First-principles data

r2SCAN+rVV10 run on Cs2KBi (P63/mmc), temperature: 300 finished: lattice thermal conductivity in its best direction at 300 K by the Boltzmann equation in r2SCAN = 0.51 W/(m K), mean lattice thermal conductivity with one isotope of each element at 300 K by the Boltzmann equation in r2SCAN = 0.49 W/(m K), share of the heat-carrying phonons' scattering that is by four-phonon collisions at 300 K by the Boltzmann equation in r2SCAN = 17.4 %, free path beyond which half of the heat is carried at 300 K by the Boltzmann equation in r2SCAN = 10.2 nm, lattice thermal conductivity along a at 300 K by the Boltzmann equation in r2SCAN = 0.48 W/(m K), lattice thermal conductivity along b at 300 K by the Boltzmann equation in r2SCAN = 0.48 W/(m K)
r2SCAN run on SnBrF (Pna21) finished: shear modulus = 8 GPa, Young's modulus = 19 GPa
r2SCAN run on Li63Al8N8 (#156) finished: energy of formation = -0.30 eV/atom
r2SCAN run on Hf4CuAl4C7 (#166) finished: net moment = 0.00 μB/atom
HSE06 run on LiTaW3Si8N16 (R3m) finished: calculated band gap with spin-orbit coupling = 2.40 eV
rev-vdW-DF2 run on CaMgP2Se6 (#146) finished: net moment = 0.00 μB/atom
r2SCAN run on Sr4Ir6O19 (#197) finished: net moment = 0.00 μB/atom
the Bethe-Salpeter equation for an X-ray absorption spectrum (on r2SCAN's bands) run on Li2Ca(O2)2 (#12) finished: cross-section at the first peak of the O K edge by the Bethe-Salpeter equation = 5.44 Mb
Boltzmann transport at a constant relaxation time (r2SCAN's bands fitted to HSE06's, with spin-orbit coupling) run on CuAu3Ga2Al2Te8 (#81), temperature: 900, bands: hse06, doping: 19 finished: Seebeck coefficient with 10¹⁹ electrons per cm³ at 900 K from the bands alone = -208 μV/K, conductivity mass with 10¹⁹ electrons per cm³ at 900 K = 0.16 mₑ, complexity factor with 10¹⁹ electrons per cm³ at 900 K = 1.0, peak power factor with electrons at 900 K for 10 fs = 19.0 μW/(cm K²), peak power factor with electrons at 900 K for 10 fs along the best axis = 25.4 μW/(cm K²), ratio of the best axis's peak power factor with electrons at 900 K to the worst axis's at that doping = 2.7
r2SCAN+rVV10 run on Rb2TlBi3 (#164) finished: shear modulus = 9 GPa, Young's modulus = 22 GPa
r2SCAN run on (010)-oriented TiAl5 surface (#65) finished: surface energy = 1.05 J/m2
r2SCAN run on monoclinic Tm2O3 finished: lattice thermal conductivity along a at 300 K by the Boltzmann equation in r2SCAN = 4.42 W/(m K), lattice thermal conductivity along b at 300 K by the Boltzmann equation in r2SCAN = 5.93 W/(m K), lattice thermal conductivity along c at 300 K by the Boltzmann equation in r2SCAN = 4.36 W/(m K), free path beyond which half of the heat is carried at 300 K by the Boltzmann equation in r2SCAN = 33.9 nm, mean lattice thermal conductivity with one isotope of each element at 300 K by the Boltzmann equation in r2SCAN = 4.91 W/(m K), share of the heat-carrying phonons' scattering that is by four-phonon collisions at 300 K by the Boltzmann equation in r2SCAN = 10.5 %; vs expt.: Tm2O3 (Ia-3): thermal conductivity 9.64 W/(m K) (300 K)
r2SCAN+U run on Cu9Cd3O16 (P-4) (remark: the magnetic order is undecided) finished: largest atomic moment = 0.72 μB, magnetisation = 0.04 T, lead of parallel spins over the best other order = 0.0 meV per magnetic atom
r2SCAN run on Hf4TiSn3O16 (#3) finished: energy of formation = -2.98 eV/atom
r2SCAN+U run on NaFePtO4 (Pmc21) finished: volume = 10.8 Å³/atom
r2SCAN run on ZnAl3GeN5 (P1) (remark: without LO-TO splitting) finished: top optical phonon = 819 cm-1
HSE06 run on AlIrTeO6 (#102) finished: net moment = 0.00 μB/atom
AMSET without the carriers' screening of phonons (r2SCAN's bands fitted to HSE06's, with spin-orbit coupling) run on CuHgZnGaTe4 (#82), temperature: 900, bands: hse06, carriers: holes, doping: 19 finished: Seebeck coefficient with 10¹⁹ holes per cm³ at 900 K by AMSET = 412 μV/K, peak power factor with holes at 900 K by AMSET = 21.1 μW/(cm K²), peak power factor with holes at 900 K by AMSET along the best axis = 21.2 μW/(cm K²), ratio of the best axis's peak power factor with holes at 900 K by AMSET to the worst axis's at that doping = 1.0, peak figure of merit with holes at 900 K for an assumed lattice = 1.01
r2SCAN run on hcp Re (P63/mmc) finished: bulk modulus = 388 GPa; vs expt.: bulk modulus 360 GPa (298 K)
r2SCAN run on Ta3Zn2Al10 (#12) finished: energy of formation = -0.14 eV/atom
r2SCAN+rVV10 run on ottemannite Sn2S3 (Pnma) finished: lattice thermal conductivity along a at 300 K by the Boltzmann equation in r2SCAN = 0.97 W/(m K), lattice thermal conductivity along b at 300 K by the Boltzmann equation in r2SCAN = 4.51 W/(m K), lattice thermal conductivity along c at 300 K by the Boltzmann equation in r2SCAN = 0.77 W/(m K), free path beyond which half of the heat is carried at 300 K by the Boltzmann equation in r2SCAN = 13.9 nm, mean lattice thermal conductivity with one isotope of each element at 300 K by the Boltzmann equation in r2SCAN = 2.13 W/(m K), share of the heat-carrying phonons' scattering that is by four-phonon collisions at 300 K by the Boltzmann equation in r2SCAN = 11.7 %
r2SCAN+U run on NiPdO2 (Pmna) finished: bulk modulus = 166 GPa
r2SCAN run on LiTa8W4N16 (#123) finished: density = 13.05 g/cm³, energy above competing phases = 127 meV/atom, cohesive energy = 6.95 eV/atom, states at Fermi level = 0.21 per eV per atom
Boltzmann equation in r2SCAN run on Cu4CdZnSn2S8 (#111) finished: share of the lattice thermal conductivity that is tunnelling between modes at 300 K by the Boltzmann equation in r2SCAN = 3.16 %, ratio of the best direction's lattice thermal conductivity to the worst's at 300 K by the Boltzmann equation in r2SCAN = 1.27, lattice thermal conductivity in its worst direction at 300 K by the Boltzmann equation in r2SCAN = 5.84 W/(m K), mean width of the phonons, as a share of their frequency, at 300 K by the Boltzmann equation in r2SCAN = 2.03 %, mean lattice thermal conductivity at 300 K by the Boltzmann equation in r2SCAN = 6.89 W/(m K)
PBEsol run on IrO2 (Pbcn) finished: density = 11.95 g/cm³, energy above competing phases = 89 meV/atom, states at Fermi level = 0.75 per eV per atom; vs expt.: IrO2 (tetragonal, P42/mnm): density 11.7 g/cm³ (298 K)
r2SCAN run on RhGe (#63) finished: volume = 16.5 Å³/atom; vs expt.: RhGe (Pnma): volume 15.01 Å³/atom (diffraction)
HSE06 run on β-NaFeO2-type ZnGeN2 finished: calculated least direct gap = 3.28 eV, calculated band gap with spin-orbit coupling = 3.28 eV, density = 6.06 g/cm³, energy above competing phases = -201 meV/atom; vs expt.: band gap 3.3 eV (orthorhombic, direct), band gap 3.4 eV (beta-NaFeO2-type orthorhombic, powder, UV-vis diffuse reflectance)
HSE06 run on Ba3CeSe7 (#44) finished: calculated band gap = 1.75 eV
r2SCAN+U run on Mg2Ni3O5 (#11) finished: bulk modulus = 192 GPa
r2SCAN+U run on RbCrVO3F3 (#9) finished: largest atomic moment = 2.35 μB, magnetisation = 0.00 T, lead of parallel spins over the best other order = -4 meV per magnetic atom
PBEsol run on (201)-oriented CoNiSi4 surface (#123), no spin finished: surface energy = 1.75 J/m2
r2SCAN run on BiMg35O36 (#139) finished: energy of formation = -2.83 eV/atom